DFT results

compound; space group; system; method; result; measured
Ti2CN; P4/mmm; -; DFT (PBEsol); lowest Γ-point phonon frequency excluding acoustic modes (imaginary reported as negative) 296.9 cm^-1; -
HfSn3O8; Cmmm; -1% biaxial strain in the (001) plane; DFT (PBE); "lowest Γ-point phonon frequency excluding acoustic modes (imaginary reported as negative) 94.84 cm^-1; average ε∞ 4.570; static refractive index n(0) averaged over directions 2.138"; -
TiGeO4; Pnc2; -; DFT (PBE); "lowest Γ-point phonon frequency excluding acoustic modes (imaginary reported as negative) 147.1 cm^-1; average ε∞ 6.012; static refractive index n(0) averaged over directions 2.452"; -
Ti-Ta-Ru compound TiTaRu2; P4/mmm; pressure: 8 GPa; MACE-MPA-0 (machine-learned potential); lowest Γ-point phonon frequency excluding acoustic modes (imaginary reported as negative) 112.8 cm^-1; -
W-Ta compound WTa7; P2/m; -; EAM (force field); lowest Γ-point phonon frequency excluding acoustic modes (imaginary reported as negative) 58.95 cm^-1; -
Pb2ZrTiO6; P4mm; -; DFT (LDA); "lowest Γ-point phonon frequency excluding acoustic modes (imaginary reported as negative) -30.23 cm^-1; average ε∞ 6.835; static refractive index n(0) averaged over directions 2.614"; "PbZr0.5Ti0.5O3 (alloy, P4mm): refractive index = 2.54 (film, ellipsometry at 633 nm); PbZr0.5Ti0.5O3 (perovskite, P4mm): electronic permittivity = 5.64 (film, spectroscopic ellipsometry)"
hcp ruthenium; -; pressure: 8 GPa; WC; lowest Γ-point phonon frequency excluding acoustic modes (imaginary reported as negative) 201.2 cm^-1; -
ZrTaN2; P-3m1; -; PET-OMat-S (machine-learned potential); lowest Γ-point phonon frequency excluding acoustic modes (imaginary reported as negative) 120.4 cm^-1; -
GaSnTe2; P4/mmm; -; PET-OMat-S (machine-learned potential); lowest Γ-point phonon frequency excluding acoustic modes (imaginary reported as negative) 37.22 cm^-1; -
Mg4SSeTe2; P3m1; -; PET-OMat-S (machine-learned potential); lowest Γ-point phonon frequency excluding acoustic modes (imaginary reported as negative) 31.29 cm^-1; -
Hg2PF; R3m; -; SevenNet-l3i5 (machine-learned potential); lowest Γ-point phonon frequency excluding acoustic modes (imaginary reported as negative) 27.95 cm^-1; -
PbS (lead sulfide); -; 2D sheet; DFT (PBEsol); lowest Γ-point phonon frequency excluding acoustic modes (imaginary reported as negative) 38.03 cm^-1; -
NaAg4I5 (sodium silver iodide); C2/m; -; GFN1-xTB (tight binding); lowest Γ-point phonon frequency excluding acoustic modes (imaginary reported as negative) 35.48 cm^-1; -
brucite-type H2NiO2; -; pressure: 2 GPa; rev-vdW-DF2; lowest Γ-point phonon frequency excluding acoustic modes (imaginary reported as negative) 326.5 cm^-1; -
KMgAs; P4/nmm; +1.5% biaxial strain in the (100) plane; DFT (PBE); lowest Γ-point phonon frequency excluding acoustic modes (imaginary reported as negative) 94.45 cm^-1; -
Ba2Bi2Te5 (barium bismuth telluride); P-3m1; with the lattice vectors of Pb2Bi2Te5; r2SCAN+rVV10; lowest Γ-point phonon frequency excluding acoustic modes (imaginary reported as negative) -32.16 cm^-1; -